{"compound": "hexagonal ordered Cs₀.₅Rb₀.₅MgF₃", "space_group": "P6̄m2, hexagonal", "method": "LDA", "formation energy per atom [eV atom⁻¹]": -3.32}
{"compound": "cubic Al₄N₃P", "space_group": "P4̄3m, cubic", "method": "optB88-vdW", "remark": "without LO-TO splitting", "top zone-centre optical mode [1/cm]": 579}
{"compound": "trigonal lanthanum yttrium oxide", "space_group": "P3̄m1, trigonal", "system": "+1.6% biaxial strain in the (0001) plane", "method": "PET-OMAD-S (machine-learned potential)", "E(ε) − E(0) [meV per atom]": 16.49, "average of the two in-plane principal stresses (tension taken as positive) [GPa]": 2.591}
{"compound": "CuAu-I ordered In₀.₅Ga₀.₅As", "system": "at 6 GPa", "method": "LDA", "calculated smallest valence-to-conduction band gap at the same k-point [eV]": 0.320, "measured": "In0.5Ga0.5As (alloy, F-43m) at ambient pressure: band gap 0.81 eV"}
{"compound": "tin disulfide", "system": "atomically thin sheet, +1.5% biaxial strain in its plane", "method": "PET-OMat-S+D3(BJ) (machine-learned potential)", "minimum optical phonon frequency ω_min at the Γ point (imaginary modes negative) [1/cm]": 190.0}
{"compound": "GaAlN2", "space_group": "P3m1", "system": "+3% biaxial strain in the (0001) plane, other dimensions held", "method": "PBE", "calculated energy gap [eV]": 2.14}
{"compound": "hexagonal palladium silicide", "system": "+2.4% uniaxial strain along [1-100]", "method": "PET-MAD-S 1.6 (machine-learned potential)", "average volume per atom [Å³/atom]": 14.2, "measured": "unstrained Pd2Si (P-62m): volume 13.94 Å³/atom (diffraction)"}
{"compound": "trigonal mercury sulfide", "space_group": "P3₁21, trigonal", "method": "LDA", "near-Fermi-level density of states (DOS, window half-width ≈ 0.2 eV) [states/eV per atom]": 0.365}
{"compound": "trigonal NbWCrN₃ (niobium tungsten chromium nitride)", "space_group": "P3m1, trigonal", "method": "r2SCAN", "remark": "not the ground state; doubtful: the cells may be in different spin or electronic states, so their differences needn't come from the stated change", "average volume per atom [Å³/atom]": 9.8}
{"compound": "HfZr2N3", "space_group": "I4/mmm", "method": "PBEsol", "average volume per atom [Å³/atom]": 11.6}
{"compound": "rhombohedral Rb₂Sn₂O₃ (rubidium tin oxide)", "space_group": "R3̄m, rhombohedral", "method": "SevenNet-0 (machine-learned potential)", "average volume per atom [Å³/atom]": 24.9, "measured": "volume 23.07 Å³/atom (diffraction)"}
{"compound": "tetragonal strontium tungstate", "method": "PBE", "remark": "doubtful", "harmonic mean of the directional hole effective masses [m_e]": 2.489}
{"compound": "trigonal ordered Sn₀.₅Ge₀.₅", "space_group": "P3̄m1, trigonal", "method": "GFN1-xTB (tight binding)", "average volume per atom [Å³/atom]": 28.3}
{"compound": "rhombohedral antimony trisulfide", "space_group": "R3̄m, rhombohedral", "method": "LDA (VWN)", "remark": "doubtful: the gap is so narrow that the bands may be crossed or inverted", "calculated energy gap [eV]": 0.14, "measured": "Sb2S3 (stibnite, Pnma): band gap 1.72 eV"}
{"compound": "monoclinic Al₃Ga₃P₂As₄", "space_group": "Cm, monoclinic", "method": "PET-OMat-S (machine-learned potential)", "B0 [GPa]": 68}
{"compound": "trigonal Cd₃Be₃SSe₅", "space_group": "P3m1, trigonal", "method": "MACE-MPA-0+D3(BJ) (machine-learned potential)", "c44 [GPa]": 1.72, "Poisson's ratio (Hill)": 0.422, "longitudinal sound speed in the polycrystalline material [km/s]": 3.950, "transverse elastic wave velocity in the polycrystal [km/s]": 1.449, "Debye temperature (elastic) [K]": 175.3}